First-principles data

When C2N2O6S2 in C2/c (at 6 GPa) is calculated with rVV10, the volume per atom is 11 Å³/atom.
When CuInBr4 in C2/m (+2.4% isotropic strain within the (100) plane) is calculated with rev-vdW-DF2, the volume per atom is 28 Å³/atom.
When Zr2TiBi in Cmcm is calculated with PET-OMat-S (machine-learned potential) (remark: doubtful: it relaxed to a cell whose proportions differ from the given one's by over 8%), the volume per atom is 23 Å³/atom.
We ran r²SCAN on Ag3HfF7 in Cm (uniaxial strain ∥ [100]: +1.2%) and found that its volume per atom is 14 Å³/atom.
We ran rVV10 on Ga2TeSe4 in C2/m and found that its volume per atom is 27 Å³/atom.
When Sr2ZrPt3Sb4 in P-4m2 (+2.4% isotropic strain within the (001) plane) is calculated with CHGNet 0.3.0 (machine-learned potential) (remark: doubtful: it relaxed to a cell whose proportions differ from the given one's by over 8%), the volume per atom is 25 Å³/atom.
When ZnTiGeO5 in C2/c is calculated with r²SCAN, the volume per atom is 12 Å³/atom.
When Kr in P63/mmc is calculated with PET-OMat-S+D3(BJ) (machine-learned potential), the volume per atom is 52 Å³/atom.
We ran r²SCAN on ZrNbGaC in P3m1 (P3m1 order with 33% unlike pairs) and found that its volume per atom is 16 Å³/atom.
When Au5Zn3 in P4/mmm is calculated with PET-MAD-S 1.6 (machine-learned potential), the volume per atom is 16 Å³/atom.
When Lu2BiO2 in I4/mmm (external pressure of 8 GPa) is calculated with PET-OMat-S (machine-learned potential), the volume per atom is 18 Å³/atom.
When cinnabar (HgS) in P3_221 is calculated with r2SCAN+D3(BJ), the volume per atom is 24 Å³/atom. Measurements on it find a volume of 23.55 Å³/atom (diffraction).
We ran PBEsol on BaSe in P6_3/mmc and found that its volume per atom is 35 Å³/atom. When BaSe (Fm-3m) is measured, the volume is 35.94 Å³/atom (diffraction).
We ran PET-MAD-S 1.6 (machine-learned potential) on La2Ir3GaSi4 in P-4m2 and found that its volume per atom is 18 Å³/atom.
We ran HSE06+D3(BJ) on Ag2S3 in R-3m (external pressure of 2.5 GPa) and found that its volume per atom is 16 Å³/atom.
We ran BKS (force field) on coesite (SiO2) in C2/c (uniaxial strain ∥ [001]: -1.6%) and found that its volume per atom is 11 Å³/atom. When unstrained SiO2 (C2/c) is measured, the volume is 11.38 Å³/atom (diffraction).
When Ba4Zn6TlSiSn8 in I-42m is calculated with PET-OMat-S (machine-learned potential), the volume per atom is 28 Å³/atom.
When Mn2IrRh2PtAl2 in P-4m2 is calculated with r²SCAN, the volume per atom is 14 Å³/atom.
We ran r²SCAN on MgCdHg2Te4 in P3m1 and found that its volume per atom is 35 Å³/atom.
When Mg2HfZrRh2Ga2 in P-4m2 (67% unlike-species pairs, P-4m2 ordering) is calculated with PBEsol, the volume per atom is 17 Å³/atom.
When NaLiGeTeO6 in R3 (+1% isotropic strain within the (0001) plane) is calculated with PBEsol, the volume per atom is 12 Å³/atom.
When C3I3N3 in R-3c is calculated with r2SCAN+D3(BJ), the volume per atom is 22 Å³/atom.
We ran PBEsol on Cr4CN in I-4m2 and found that its volume per atom is 9 Å³/atom.
When PtAu2Ag4 in Cmmm is calculated with MS1, the volume per atom is 17 Å³/atom.
When CdMgZn3O5 in P1 (uniaxial strain ∥ [010]: +2.4%) is calculated with r²SCAN, the volume per atom is 13 Å³/atom.
We ran PET-OMat-S (machine-learned potential) on hexagonal SrNiO3 in P63/mmc and found that its volume per atom is 12 Å³/atom.
We ran PET-OMAD-S (machine-learned potential) on GaAl2N3 in Amm2 and found that its volume per atom is 10 Å³/atom.
We ran r²SCAN on PbCd3S3Se in R3m (external pressure of 2 GPa) and found that its volume per atom is 28 Å³/atom.
When C2Si5 in R3m is calculated with PET-OMat-S (machine-learned potential) (remark: doubtful: it relaxed to a cell whose proportions differ from the given one's by over 8%), the volume per atom is 14 Å³/atom.
When rock-salt YSe in Fm-3m is calculated with PBEsol, the volume per atom is 23 Å³/atom. Measurements on YSe (Fm-3m) find a volume of 23.19 Å³/atom (diffraction).
We ran PBEsol on YPdGeSi in Cmcm (+0.5% isotropic strain within the (010) plane) and found that its volume per atom is 18 Å³/atom.
We ran PET-OMAD-S (machine-learned potential) on Sn6Ge7Pb3 in Pm (external pressure of 1 GPa) and found that its volume per atom is 30 Å³/atom.